Simulation summary

Q: What does DFT (LDA) give for ordered Mo₀.₂₅W₀.₇₅S₂ (Imm2) (uniaxial ε_[100] = -1.5%, ε_⊥ = 0)?
A: The calculated E_g (direct) is 1.587 eV.
In experiments on Mo0.25W0.75S2 (alloy, P63/mmc), the band gap is 2.27 eV (1 layer, 300 K, scanning tunnelling spectroscopy).

Task: estimate the GW (G0W0@r²SCAN) result for C₁₄H₄S₁₂ (P2₁).
Answer: calculated E_g (direct) 3.000 eV

Task: estimate the MVS result for 2H-WS2 (P63/mmc).
Answer: calculated E_g (direct) 2.030 eV
In experiments on it, the smallest direct gap is 1.98 eV (300 K, A exciton transition energy, exciton binding not added).

Q: What does DFT-HSE06 give for Pb₂HFBr₂ (P-4m2)?
A: The calculated E_g (direct) is 3.398 eV and the harmonic mean of the directional hole effective masses is 0.581 m₀.

Task: estimate the evGW0@r²SCAN result for Cs₄KCuO₂S (P4/mmm).
Answer: calculated E_g (direct) 2.323 eV

Q: What does mBJ give for C₁₄H₂₄Ge₂ (C2/m)?
A: The calculated E_g (direct) is 5.242 eV.

Q: What does HSE06+D3 give for C₆Al₂Cl₁₀N₂S₄ (P-1) (uniaxial strain ε = +1% along [001])?
A: The calculated E_g (direct) is 1.521 eV.

Task: estimate the GW (G0W0@r²SCAN) result for CuInSi₂O₆ (R3) (under biaxial strain of +0.5% in the (0001) plane).
Answer: calculated E_g (direct) 2.330 eV

Task: estimate the evGW0@PBEsol result for CdGeCl4 (C2/m) (on the lattice of CdGeBr4).
Answer: calculated E_g (direct) 5.241 eV

Task: estimate the DFT-HSE06 result for Na₂Mn₃Cl₈ (R-3m) (120° magnetically ordered state).
Answer: calculated E_g (direct) 5.235 eV, highest spin moment of any atom 4.561 Bohr magnetons and energy relative to the ferromagnetically initialized state -2.611 meV per Mn atom

Q: What does DFT (LDA) give for NbCl₄ (C2/m)?
A: The calculated E_g (direct) is 0.928 eV.

Q: What does HSE06+D3 give for C₁₂H₄F₄Cl₂Se₂ (P-1) (uniaxial strain ε = -1.5% along [010])?
A: The calculated E_g (direct) is 2.602 eV, the harmonic mean of the directional hole effective masses is 1.057 m₀, the ΔE vs. the undeformed cell is 0.510 meV/atom and the applied uniaxial stress (σ > 0 for tension) is -0.761 GPa.

Task: estimate the DFT-HSE06 result for CuAuInAlTe₄ (I-4) (under biaxial strain of +0.8% in the (110) plane).
Answer: calculated E_g (direct) 0.724 eV, ΔE vs. the undeformed cell 1.102 meV/atom and average of the two in-plane principal stresses (tension taken as positive) 0.728 GPa

Task: estimate the DSH result for Na₃TeF (Pm-3m) (under biaxial strain of +0.5% in the (001) plane).
Answer: calculated E_g (direct) 4.141 eV

Task: estimate the DFT-r2SCAN result for Ag2PbHfO4 (P-6m2).
Answer: calculated E_g (direct) 0.751 eV

Q: What does AM05 give for zinc-blende CdSe (under biaxial strain of +1.6% in the (110) plane)?
A: The calculated E_g (direct) is 0.434 eV.
In experiments on unstrained CdSe (zincblende, F-43m), the band gap is 1.7 eV (300 K).